Calculated properties

Within DFT-PBE, GeSiC [P3m1, no. 156] (remark: doubtful: it includes the strain energy of another functional's geometry) is found to have an energy of formation of 0.4 eV per atom.

AlBN₂ [P3m1, no. 156] was studied in rev-vdW-DF2, where its energy of formation equals -0.7 eV per atom.

Within DFT-r2SCAN, In₅P₃As₂ [R3m, no. 160] is found to have an energy of formation of -0.4 eV per atom.

Within DFT-r2SCAN, gamma-MoC [P-6m2, no. 187] is found to have an energy of formation of -0.2 eV per atom. In the lab, MoC (P-6m2) shows a formation enthalpy of -8.4 kJ/mol, or -0.0435 eV/atom (simple hexagonal, 298 K).

Within rev-vdW-DF2, SnPt₂S₃Se₃ [P3m1, no. 156] is found to have an energy of formation of -0.4 eV per atom.

Within rev-vdW-DF2, Ga₂B₂N₃P [P-6m2, no. 187] is found to have an energy of formation of 1.1 eV per atom.

Within revPBE+D3(BJ), Cs₂LiInCl₆ [P4/mmm, no. 123] is found to have an energy of formation of -1.8 eV per atom.

Within DFT-PBEsol, Li2SnPbI6 [P4/m] (remark: doubtful: it includes the strain energy of another functional's geometry) is found to have an energy of formation of -0.8 eV per atom.

Within DFT-PBEsol, TaTiSi₄ [Amm2, no. 38] is found to have an energy of formation of -0.5 eV per atom.

Within MACE-MPA-0+D3(BJ) (machine-learned potential), KAuO₅ [Ibam, no. 72] (remark: doubtful: it relaxed to a cell whose proportions differ from the given one's by over 8%) is found to have an energy of formation of -0.3 eV per atom.

Within DFT-PBE, InP [P6₃/mmc, no. 194] is found to have an energy of formation of 0.1 eV per atom. Experimentally, InP (F-43m) has a formation enthalpy of -0.3638 eV/atom (298 K, tin solution calorimetry).

Within DFT (LDA), Fe3Ni4Pt [I4/mmm] is found to have an energy of formation of -0.1 eV per atom.

ZrSe₂ [P2₁/c, no. 14] was studied in DFT-r2SCAN, where its energy of formation equals -1.5 eV per atom.

LaPd [Cmcm, no. 63] was studied in DFT-PBE, where its energy of formation equals -0.8 eV per atom. Experimentally, it has a formation enthalpy of -150 kJ/mol (298 K, high temperature calorimetry).

Within DFT-PBE, Pt2PdNiSi4 [Pm] is found to have an energy of formation of -0.6 eV per atom.

Within DFT-PBEsol, CaSrHf₂O₆ [P4/mmm, no. 123] is found to have an energy of formation of -3.4 eV per atom.